Simulation summary

V2MoO6F4 (P21) | the Bethe-Salpeter equation (on r2SCAN's bands) | BSE-calculated electron–hole binding energy of the lowest-lying spin-singlet exciton 1.578 eV | exciton singlet–triplet splitting 132.9 meV
dolomite (C₂CaMgO₆) | PBE0 | formation energy from the elements -2.25 eV per atom; vs lab value: formation enthalpy -2326.3 kJ/mol (dolomite, 298 K)
HLi (F-43m) | PBE | formation energy from the elements -0.37 eV per atom; vs lab value: HLi (Fm-3m): formation enthalpy -0.4692 eV/atom (powder, 298.15 K, National Bureau of Standards evaluation of thermochemical measurements)
Cs₂Li₄Mo₃O₁₂ (P1), compare: elements | PBEsol | PBEsol equilibrium volume 18.78 Å³/atom | PBEsol formation energy -2.173 eV per atom